DFT results

Compound  Space group  Theory  V/N [Å³ per atom]  lab value
Cs2CuAuCl6  I4/mmm  HSEsol  28  -
iron vanadate  I4/mmm  r2SCAN+U  11  FeVO4 (Cmcm): volume 11.86 Å³/atom (diffraction)